## Mg2K3F7 (space group I4/mmm, #139)
PBEsol results
orientationally averaged effective hole mass (harmonic average): 3.393 m₀

## SnMg3SrN4 (space group Cm, #8)
PBEsol results
remark: without LO-TO splitting
highest Γ-point phonon frequency: 698 cm^-1

## Sn4CuAu2 (space group R-3m, #166), keeping the Au2AgSn4 lattice
PET-OMAD-S (machine-learned potential) results
incompressibility: 57 GPa

## PbO2 (space group Pnma)
MACE-MPA-0 (machine-learned potential) results
cell volume per atom: 13.9 A^3/atom
observed: PbO2 (P42/mnm): volume 13.87 Å³/atom (diffraction)

## Cu3Sr2O5 (space group Cmmm, #65), (010)-plane biaxial strain: +1%
r2SCAN results
density of states within about 0.2 eV of the Fermi energy: 0.314 states/eV per atom
strain-induced change in total energy: 1.334 meV/atom
⟨σ∥⟩ (tension positive): 1.646 GPa

## Zr2Mo3Ni (space group R-3m)
BEEF-vdW results
ΔEf: -0.14 eV/atom

## Bi2MgTe4 (space group R-3m, #166)
rev-vdW-DF2 results
average electron effective mass: 0.12 m₀

## TiSc2C3 (space group P-3m1, #164)
PBEsol results
density of states within about 0.2 eV of the Fermi energy: 0.508 states/eV per atom

## CoFeNd2O6 (space group P4/mmm, #123), at 5 GPa
revTPSS results
remark: doubtful: the cells may be in different spin or electronic states, so their differences needn't come from the stated change
density of states within about 0.2 eV of the Fermi energy: 0.533 states/eV per atom
spin polarisation of the electronic states near the Fermi level: 0.23 %
largest atomic spin magnetic moment: 2.844 Bohr magnetons

## Mo2NbC2 (space group R-3m, #166)
HSE06 results
density of states within about 0.2 eV of the Fermi energy: 0.391 states/eV per atom

## Rh2CoSe4 (space group C2/m, #12)
r2SCAN results
ΔEf: -0.43 eV/atom

## Ta2Co6B (space group Fm-3m), spins ferromagnetic
WC results
density of states within about 0.2 eV of the Fermi energy: 0.745 states/eV per atom

## TiPtPb (space group F-43m)
PET-OMAD-S (machine-learned potential) results
incompressibility: 134 GPa

## BaSiSb2O8 (space group C2/m, #12)
SevenNet-0 (machine-learned potential) results
VRH shear modulus G: 32.36 GPa
Young's modulus (Voigt–Reuss–Hill average): 80.38 GPa
isotropic Poisson ratio (VRH): 0.242
polycrystalline longitudinal elastic wave velocity vl: 4.444 km/s
polycrystalline shear wave velocity: 2.593 km/s
Debye characteristic temperature from elastic data: 343.9 K

## PdCoSi (space group P4/nmm, #129)
r2SCAN results
ΔEf: -0.39 eV/atom

## GeF4 (space group I-43m, #217)
PET-OMAD-S+D3(BJ) (machine-learned potential) results
cell volume per atom: 15.8 A^3/atom
observed: volume 16.50 Å³/atom (diffraction)

## CdAg2AuSc4 (space group R-3m, #166), uniaxial strain ε = +2% along [0001]
PET-OMat-S (machine-learned potential) results
cell volume per atom: 20.8 A^3/atom

## Sn2TiMnLa (space group I-4m2, #119)
LDA results
net magnetization: 0.39 Bohr magnetons per atom

## Al4Pd3AgCa2 (space group P-4m2, #115)
PET-OMAD-S (machine-learned potential) results
elastic stiffness c44: 28.51 GPa
isotropic Poisson ratio (VRH): 0.385
polycrystalline longitudinal elastic wave velocity vl: 4.601 km/s
polycrystalline shear wave velocity: 1.988 km/s
Debye characteristic temperature from elastic data: 251.1 K

## NbCs2I6 (space group Fm-3m, #225), (110) biaxial strain, ε∥ = +2.4%, ε⊥ = 0
PBEsol results
remark: doubtful: a missing or small moment may come from starting with too little spin, or none
density of states within about 0.2 eV of the Fermi energy: 1.046 states/eV per atom

## Mn2B2Ga (space group Cmmm, #65)
PET-OMat-S (machine-learned potential) results
cell volume per atom: 9.3 A^3/atom

## Zn4Pt5Fe (space group P4/mmm, #123)
PBEsol results
ΔEf: -0.48 eV/atom

## Zn3Pt2Ce (space group P6/mmm, #191)
PBEsol results
theoretical density: 11.75 g cm⁻³
average distance from each atom to its closest neighbor: 2.694 Å
unit-cell parameter a: 5.263 Å
lattice constant c: 4.281 Å
Pt-site bond length averaged over the 6 nearest neighbours: 2.625 Å

## ordered Si0.5Ge0.5 (space group P-6m2, #187), (10-10)-plane biaxial strain: +1.5%
GLLB-SC results
calculated smallest direct gap: 0.942 eV